Computed values

At the DFT (PBEsol) level, Pt3Al in Pm-3m (+0.8% biaxial strain in the (001) plane) shows a V/N of 14.7 Å^3/atom.
At the DFT (PBE) level, Co2AlSi2 in #164 (+1.12% shear deformation between [11-20] and [0001]) shows a density of states N(E) averaged over approximately EF ± 0.2 eV of 0.304 states/eV per atom, a total energy per atom referenced to zero strain of 0.345 meV per atom and a shear stress τ of 0.832 GPa.
At the PET-OMat-S (machine-learned potential) level, MnIr3 in Cmcm (+2% biaxial strain in the (001) plane) shows a total energy per atom referenced to zero strain of 10.32 meV per atom and a mean biaxial stress (tension positive) of 6.132 GPa.
According to r2SCAN meta-GGA, Sn4SeTe3 in C2/m has a D_calc of 6.278 g/cm^3, an average nearest-neighbor distance ⟨dNN⟩ of 3.094 angstrom, an a-axis lattice constant of 14.74 angstrom, a cell length b of 4.447 angstrom, a length of lattice vector c of 7.673 angstrom and a cell angle beta (conventional cell) of 99.84 deg.
At the rVV10 level, WMoSe2Te2 in #156 shows a lowest optical-branch frequency at the BZ center (negative for an imaginary mode) of 14.30 cm^-1.
According to DFT (PBE), PbSi3CGe3 in #25 (+2% biaxial strain in (100), no Poisson relaxation) has a density of states N(E) averaged over approximately EF ± 0.2 eV of 0.194 states/eV per atom.
At the r2SCAN meta-GGA level, Cd2BiCl in #166 shows a computed Eg of 0.00 eV.
According to DFT (PBEsol), Cr4GaSe8 in F-43m (on the lattice of Mo4GaSe8) has an average nearest-neighbor distance ⟨dNN⟩ of 2.418 angstrom and an average nearest-neighbor distance at the 9-coordinate Cr site of 2.758 angstrom.
According to MACE-MPA-0 (machine-learned potential), Sc2O3 in #148 has a V/N of 12.6 Å^3/atom. In experiments on Sc2O3 (Ia-3), the volume is 11.92 Å³/atom (diffraction).
According to DFT-LDA, WMoGeSi3 in #38 has a density of states N(E) averaged over approximately EF ± 0.2 eV of 0.111 states/eV per atom.
According to PBE+D3(BJ), HfSSe in #156 (-0.75% axial strain in the [1-100] direction) has a lowest optical-branch frequency at the BZ center (negative for an imaginary mode) of 108.0 cm^-1.
At the DFT (PBEsol) level, LaLuO3 in #156 (remark: doubtful) shows an electron band mass of 1.15 m0.
According to RPBE+D3, CdLiBi in #129 has a density of states N(E) averaged over approximately EF ± 0.2 eV of 0.378 states/eV per atom.
According to DFT (PBE), NaLiTaNbS6 in #146 has a formation energy of -0.94 eV atom⁻¹.
According to DFT (PBEsol), LaPb3 in #221 (fixed LaSn3 cell) has a bulk modulus B of 84 GPa.
According to DFT (PBEsol), Nb3Ta3PtAl in #146 has a density of states N(E) averaged over approximately EF ± 0.2 eV of 1.304 states/eV per atom.